Simulation summary

When Na<sub>11</sub>Zn<sub>2</sub>O<sub>8</sub> (No. 25) is calculated with DFT-HSE06, the largest sphere-integrated O moment magnitude is 0.22 μ_B and the largest sphere-integrated Zn moment magnitude is 0.11 μ_B.
We ran DFT-HSE06 on Li<sub>2</sub>ScTiS<sub>4</sub> (No. 10) and found that its largest sphere-integrated Ti moment magnitude is 0.81 μ_B.
We ran DFT-HSE06 on KTlNbCl<sub>6</sub> (No. 163) and found that its largest sphere-integrated Nb moment magnitude is 0.64 μ_B.
When Na<sub>2</sub>InCrO<sub>4</sub> (No. 10) is calculated with DFT-HSE06, the largest sphere-integrated Cr moment magnitude is 2.54 μ_B.
We ran DFT-HSE06 on La2NiO4 (P42/ncm) and found that its largest sphere-integrated Ni moment magnitude is 1.64 μ_B. In the lab, it shows an ordered moment of 1.7 μB (for Ni, roughly).
We ran DFT-HSE06 on TaNb<sub>2</sub>Te<sub>4</sub>S<sub>2</sub> (No. 156) and found that its largest sphere-integrated Nb moment magnitude is 0.62 μ_B and its largest sphere-integrated Ta moment magnitude is 0.35 μ_B.
When Mn2VF8 (I-42m) is calculated with DFT-HSE06, the largest sphere-integrated Mn moment magnitude is 4.19 μ_B and the largest sphere-integrated V moment magnitude is 0.98 μ_B.
When GaGeMoO6 (P42nm) is calculated with DFT-HSE06, the largest sphere-integrated Mo moment magnitude is 0.54 μ_B.
When CsHg<sub>2</sub>MnBr<sub>8</sub> (No. 2) is calculated with DFT-HSE06, the largest sphere-integrated Mn moment magnitude is 3.94 μ_B.
When RbMnI<sub>2</sub>Br (No. 108) is calculated with DFT-HSE06, the largest sphere-integrated Mn moment magnitude is 4.43 μ_B.
When V5O12 (P21/c) is calculated with DFT-HSE06, the largest sphere-integrated V moment magnitude is 0.72 μ_B.
We ran DFT-HSE06 on sodium vanadium jarosite (NaV<sub>3</sub>(SO<sub>4</sub>)<sub>2</sub>(OH)<sub>6</sub>) and found that its largest sphere-integrated V moment magnitude is 1.56 μ_B.
When RbFeBr<sub>4</sub> (No. 11) is calculated with DFT-HSE06, the largest sphere-integrated Fe moment magnitude is 3.93 μ_B and the largest sphere-integrated Br moment magnitude is 0.14 μ_B.
We ran DFT-HSE06 on MgNb2V2O8 (C2) and found that its largest sphere-integrated V moment magnitude is 2.14 μ_B.
We ran DFT-HSE06 on Sr3LaAl3TaO12 (Cmmm) and found that its largest sphere-integrated O moment magnitude is 0.19 μ_B.
When Cs<sub>5</sub>Ce<sub>2</sub>F<sub>12</sub> (No. 12) is calculated with DFT-HSE06, the largest sphere-integrated Ce moment magnitude is 0.48 μ_B.